ωB97X gives HCl₃ (P2₁/m) a theoretical lowest direct bandgap of 8.847 eV and a median of the energy distribution of optical transitions of 17.52 eV.

TASK predicts that carbon dioxide (CO₂) (P4₂/mnm) has a theoretical lowest direct bandgap of 9.684 eV.

GW (G0W0@HSE06) predicts that Pb4CaTe5 (R-3m) has a theoretical lowest direct bandgap of 1.433 eV.

sX-LDA gives Na₂AgTl₃S₆ (C2/m) (+1.5% biaxial strain parallel to (001)) a theoretical lowest direct bandgap of 0.901 eV.

HSE12 gives quicklime (CaO) (-2.4% biaxial strain parallel to (110)) a theoretical lowest direct bandgap of 6.122 eV, a harmonic mean of the directional hole effective masses of 0.843 m_0, a strain energy of 13.13 meV per atom and an average in-plane stress (tensile positive) of -6.579 GPa. As measured, unstrained CaO (Fm-3m) has a smallest direct gap of 7.08 eV (assigned to Γ though others put the least direct gap at X, at an unstated temperature).

HSE predicts that Na2SrSe2 (P-3m1) (-2% biaxial strain in the (11-20) plane) has a theoretical lowest direct bandgap of 3.383 eV, a harmonic mean of the directional hole effective masses of 0.747 m_0, a strain energy of 5.020 meV per atom and an average in-plane stress (tensile positive) of -1.353 GPa.

HSE gives 3R-InAgO₂ a theoretical lowest direct bandgap of 2.539 eV. When InAgO2 (R-3m) is measured, the smallest direct gap is 3.0 eV (3-layer polytype, powder, diffuse reflectance).

B3PW91 gives RbZn₄P₃ (R3̄m) a theoretical lowest direct bandgap of 1.786 eV.

HSE06+D3 predicts that MgSnO2 (Imma) has a theoretical lowest direct bandgap of 2.748 eV.

RS-DDH gives Sr₂TaNO₃ (Immm) (+3% biaxial strain parallel to (001)) a theoretical lowest direct bandgap of 1.863 eV.

LMBJ predicts that TiMo₂S₈ (P3̄m1) (1 GPa) has a theoretical lowest direct bandgap of 0.408 eV.

evGW0@r²SCAN gives Bi₂Si₂O₇ (C2/m) (+1% biaxial strain parallel to (001)) a theoretical lowest direct bandgap of 3.957 eV.

HSE predicts that Zn₂SnPbW₂O₁₂ (P3̄) has a theoretical lowest direct bandgap of 2.917 eV.

HSE gives ZnPb4S3Se2 (I4/mmm) a theoretical lowest direct bandgap of 1.614 eV.

r²SCAN gives mercury tungstate (HgWO₄) (I4₁/a) a theoretical lowest direct bandgap of 2.452 eV.

HSEsol predicts that a nanosheet of SnInBiTe₄ (uniaxially strained by +3% along a shortest lattice vector) has a theoretical lowest direct bandgap of 1.327 eV, a strain energy of -2.197 meV per atom and a uniaxial stress (tension positive) of 0.909 N/m.

DD-RSH-CAM gives hafnium silicate (HfSiO₄) (Cmmm) (+2.4% biaxial strain parallel to (010)) a theoretical lowest direct bandgap of 4.662 eV.

mBJ predicts that Cd₄SnSiO₈ (P2/m) has a theoretical lowest direct bandgap of 2.617 eV.

HSE predicts that Ge₃Sb₂Se₂Te₄ (R3m) has a theoretical lowest direct bandgap of 0.415 eV.

HSE predicts that CaSnC₂O₆ (R3̄) has a theoretical lowest direct bandgap of 4.840 eV and a median of the energy distribution of optical transitions of 8.799 eV.

r²SCAN predicts that InAl4PSb4 (I-4) (at 0.5 GPa) has a theoretical lowest direct bandgap of 1.791 eV.

TPSSh gives Mg₆Te₅Se (C2/m) (uniaxial [010] strain of -3.6%, laterally clamped) a theoretical lowest direct bandgap of 1.482 eV.

HSE06+D3 predicts that thiourea (CH4N2S) (Pnma) (+1.2% uniaxial strain along [001]) has a theoretical lowest direct bandgap of 4.638 eV.

sX-LDA gives copper germanium selenide (Cu₂GeSe₃) (Cc) a theoretical lowest direct bandgap of 0.571 eV. Measurements on it find a band gap of 0.81 eV (300 K, optical absorption edge).

HSE06+D3(BJ) predicts that C₇H₅Br₂NO₂ (P1̄) (-2% strain applied along the [001] axis) has a theoretical lowest direct bandgap of 3.746 eV and a harmonic mean of the directional hole effective masses of 2.532 m_0.

r²SCANh predicts that langasite-type La₃Ga₅SnO₁₄ (-3% biaxial strain parallel to (0001)) has a theoretical lowest direct bandgap of 5.148 eV. In the lab, unstrained La3Ga5SnO14 (P321) shows a band gap of 4.6 eV (UV-vis absorption edge).

HSE06@PBE gives alpha-silver antimony sulfide (C2/c) (-2.4% biaxial strain parallel to (100)) a theoretical lowest direct bandgap of 2.274 eV. As measured, unstrained AgSbS2 (miargyrite, C2/c) has a band gap of 1.7 eV.

HSE predicts that Y₃LuSc₂O₉ (P3m1) has a theoretical lowest direct bandgap of 5.614 eV.

r²SCAN+D4 gives CdBi₂S₄ (R3̄m) a theoretical lowest direct bandgap of 1.233 eV.

HSE06@PBE predicts that CsSrH₃ (Pm3̄m) (uniaxial [001] strain of +2%, laterally clamped) has a theoretical lowest direct bandgap of 3.803 eV.

GW (G0W0@HSE06) predicts that Ba₃SrTaNbO₉ (P3m1) (+1% biaxial strain parallel to (0001)) has a theoretical lowest direct bandgap of 5.336 eV.

HSE06+D3(BJ) predicts that HgInBr₄ (P1̄) (at the lattice parameters of HgGaBr₄) has a theoretical lowest direct bandgap of 3.429 eV and a harmonic mean of the directional hole effective masses of 1.058 m_0.